## ordered Cd0.6Zn0.4Se0.2Te0.8 (space group I-4m2, tetragonal)
CAM-B3LYP results
calculated min. direct gap: 3.902 eV

## ordered CdS0.2Se0.2Te0.6 (space group R3m, rhombohedral), +0.8% strain applied along the [0001] axis
DFT-HSE06 results
calculated min. direct gap: 0.949 eV
energy difference ΔE with respect to the unstrained lattice: 0.370 meV per atom
σ_uniaxial (tensile > 0): 0.467 GPa

## NaLiTe (space group P4/nmm, tetragonal)
DFT-HSE06 results
calculated min. direct gap: 3.054 eV

## Ag3PO4 (space group P-3m1, trigonal)
r2SCAN+D4 results
calculated min. direct gap: 1.139 eV

## B-Ta2O5 (space group C2/c), at 6 GPa
DFT-HSE06 results
calculated min. direct gap: 5.042 eV
lab value: Ta2O5 (Amm2) at ambient pressure: band gap = 4.0 eV (powder, diffuse reflectance)

## Al2PAsO8 (space group Cmmm, orthorhombic)
DD-r2SCANH results
calculated min. direct gap: 5.737 eV

## CsCaCuSe2 (space group Cmme, orthorhombic)
DD-RSH-CAM results
calculated min. direct gap: 4.341 eV

## ZnHfO3 (space group R3c, rhombohedral), uniaxially strained by +1.5% along [1-100], zero transverse strain
DFT-HSE06 results
calculated min. direct gap: 5.248 eV

## InGa2P2As (space group Imm2, orthorhombic)
TASK results
calculated min. direct gap: 1.830 eV

## ordered Ga0.2Al0.8As (space group Cm, monoclinic)
DFT-HSE06 results
calculated min. direct gap: 2.514 eV

## monoclinic BaBiO3 (space group C2/m, monoclinic), under biaxial strain of -2% in the (001) plane
HSE12s results
calculated min. direct gap: 2.251 eV
energy difference ΔE with respect to the unstrained lattice: 7.912 meV per atom
average of the two in-plane principal stresses (tension taken as positive): -3.976 GPa

## KRbS (space group P4_2/mmc, tetragonal)
DFT-PBEsol results
calculated min. direct gap: 2.137 eV

## BeHg3S2Se2 (space group Fmm2, orthorhombic), under biaxial strain of -2% in the (001) plane
r2SCANh results
calculated min. direct gap: 1.029 eV
energy difference ΔE with respect to the unstrained lattice: 3.922 meV per atom
average of the two in-plane principal stresses (tension taken as positive): -1.339 GPa

## sinoite (Si2N2O), -1.5% strain applied along the [001] axis
PBEsol+D3 results
calculated min. direct gap: 5.300 eV

## SiS2 (space group P2_1/c, monoclinic)
HSE06+D3(BJ) results
calculated min. direct gap: 4.130 eV

## YAlN2 (space group P3m1, trigonal), -1.5% equibiaxial strain in (10-10), other strain components zero
DFT-HSE06 results
calculated min. direct gap: 3.724 eV